{"formula": "ordered Si₀.₅Ge₀.₅", "sg": "#156", "xc": "PBE", "harmonic average of the effective mass of holes over crystal directions [m₀]": 0.121}
{"formula": "Mg2HfSnO6", "sg": "R3", "xc": "PBE", "lowest zone-centre optic mode frequency (negative when imaginary) [cm⁻¹]": 163.2}
{"formula": "NbV₂ReS₈", "sg": "#156", "xc": "PBE+D3(BJ)", "E_form [eV atom⁻¹]": -0.88}
{"formula": "calcium zirconium trioxide (CaZrO₃)", "sg": "#99", "xc": "PBE", "effective mass of electrons [m₀]": 0.70}
{"formula": "LiAgCl2", "sg": "Pmn21", "xc": "PBE", "lowest zone-centre optic mode frequency (negative when imaginary) [cm⁻¹]": 24.19, "orientationally averaged electronic relative permittivity εr,∞": 3.068, "n∞ (orientational average)": 1.752}
{"formula": "wolframite-type scandium orthotantalate", "sg": "#13", "xc": "PBE", "remark": "doubtful", "effective mass of electrons [m₀]": 1.69}
{"formula": "W₇Co", "sg": "#229", "xc": "MACE-MPA-0 (machine-learned potential)", "Hill-averaged shear modulus GH [GPa]": 119.1, "E_Hill [GPa]": 315.9, "second-order elastic constant C11 [GPa]": 434.8, "second-order elastic constant C12 [GPa]": 236.5, "second-order elastic constant C44 [GPa]": 134.7, "ν_VRH": 0.326}
{"formula": "MnFe₂Co", "sg": "#65", "case": "biaxial ε∥ = +3%, (100) plane", "xc": "PBEsol", "longest Fe–X distance (X = first-shell neighbor) [Å]": 2.445, "(100) out-of-plane strain [%]": -3.052}
{"formula": "ZrTi3Si4", "sg": "Pm", "xc": "PET-OMAD-S (machine-learned potential)", "V/N [Å³/atom]": 15.3}
{"formula": "MgCdZnTe₃", "sg": "#156", "xc": "SevenNet-0+D3(BJ) (machine-learned potential)", "E_form [eV atom⁻¹]": -0.52}
{"formula": "SnGe3O8", "sg": "Cmmm", "case": "-4.5% uniaxial strain along [001], other dimensions held", "xc": "r2SCAN+D3(BJ)", "effective mass of electrons [m₀]": 0.29}
{"formula": "ordered Sn₀.₅Ge₀.₅Te", "sg": "#31", "xc": "LDA", "V/N [Å³/atom]": 27.6}
{"formula": "NbWS4", "case": "sheet, +1.6% biaxial strain in its plane", "xc": "GFN1-xTB (tight binding)", "lowest zone-centre optic mode frequency (negative when imaginary) [cm⁻¹]": 102.9}
{"formula": "CuIn2SnO6", "sg": "P-6m2", "xc": "LDA", "N(E) within ~0.2 eV of EF [states/eV per atom]": 0.249, "spin polarization around the Fermi energy [%]": 56.27, "highest spin moment of any atom [μB]": 0.560}
{"formula": "GeSi₂N₄", "sg": "#11", "case": "[001] axis strained uniaxially by +2.4%", "xc": "PBE", "V/N [Å³/atom]": 11.4}
{"formula": "wurtzite zinc monosulfide", "xc": "LDA", "V/N [Å³/atom]": 18.5, "measured": "volume 19.81 Å³/atom (diffraction)"}
{"formula": "La₂NiGeO₆", "sg": "#123", "xc": "PET-OMat-S (machine-learned potential)", "second-order elastic constant C44 [GPa]": 59.74}
{"formula": "MnFePt₂", "sg": "#47", "case": "uniaxial ε_[010] = +1.6%, ε⊥ = 0", "xc": "PBE", "average nearest-neighbor distance [Å]": 2.712, "shortest Fe nearest-neighbour distance [Å]": 2.709, "longest Fe–X distance (X = first-shell neighbor) [Å]": 2.778}
{"formula": "Al₃AsSb₂", "sg": "#9", "xc": "SCAN", "remark": "doubtful", "effective mass of electrons [m₀]": 0.34}
{"formula": "W₂AlN₃", "sg": "#71", "xc": "PET-MAD-S 1.6 (machine-learned potential)", "V/N [Å³/atom]": 9.5}
{"formula": "Zr₄N₄SO", "sg": "#8", "case": "in the Ti₄N₄SO lattice", "xc": "PBE", "average nearest-neighbor distance [Å]": 2.043, "Zr-site bond distance averaged over the first neighbor shell [Å]": 2.024}
{"formula": "Nb2O5", "sg": "C2/m", "xc": "PET-OMat-S (machine-learned potential)", "remark": "without LO-TO splitting", "ω_max(Γ) [cm⁻¹]": 930, "measured": "Nb2O5 (H, P2/m): highest zone-centre phonon 995 cm⁻¹ (298 K)"}
{"formula": "copper thiochromite (CuCr₂S₄)", "sg": "#10", "xc": "revPBE", "net magnetic moment μ [μB/atom]": 0.73, "measured": "CuCr2S4 (spinel, Fd-3m): saturation moment per atom 0.714 μB (approximate value)"}
{"formula": "KInS₂", "sg": "#166", "case": "(0001) plane strained biaxially by +1.5%, remaining dimensions unchanged", "xc": "PBEsol", "harmonic average of the effective mass of holes over crystal directions [m₀]": 0.681, "elastic strain energy [meV per atom]": 3.812, "mean in-plane normal stress in the tension-positive convention [GPa]": 1.746}
{"formula": "KLaTiO₄", "sg": "#107", "xc": "GW (G0W0@PBEsol)", "calculated E_gap [eV]": 3.87, "measured": "KLaTiO4 (P4/nmm): band gap 4.09 eV (powder)"}
{"formula": "bismuth sulphide (Bi₂S₃)", "sg": "#166", "xc": "PET-MAD-S 1.6+D3(BJ) (machine-learned potential)", "V/N [Å³/atom]": 26.0, "measured": "Bi2S3 (Pnma): volume 24.91 Å³/atom (diffraction)"}
{"formula": "GaAlO3", "sg": "R32", "case": "-1.2% biaxial strain in the (10-10) plane", "xc": "HSE06@PBE", "calculated smallest valence-to-conduction band gap at the same k-point [eV]": 5.708, "measured": "GaAlO3 (alloy, R-3c): band gap 6.45 eV (film, XPS energy-loss onset)"}
{"formula": "Ni₃Cu₃Sn₂", "sg": "#6", "xc": "PBEsol", "N(E) within ~0.2 eV of EF [states/eV per atom]": 0.483}
{"formula": "α-cristobalite silicon(IV) oxide", "xc": "rigid-ion Morse (force field)", "V/N [Å³/atom]": 13.3, "measured": "volume 14.27 Å³/atom (diffraction)"}
{"formula": "Al₃P₂As", "sg": "#44", "case": "[001] axis strained uniaxially by -0.75%", "xc": "PBEsol", "remark": "without LO-TO splitting", "ω_max(Γ) [cm⁻¹]": 433}
{"formula": "ordered Sn₀.₂₅Ge₀.₇₅Se₀.₇₅Te₀.₂₅", "sg": "#6", "xc": "LDA (VWN)", "remark": "doubtful: the gap is so narrow that the bands may be inverted", "harmonic average of the effective mass of holes over crystal directions [m₀]": 0.248}
{"formula": "cubic perovskite caesium tin bromide", "xc": "PBEsol", "remark": "doubtful: the gap is so narrow that the bands may be inverted", "effective mass of electrons [m₀]": 0.07}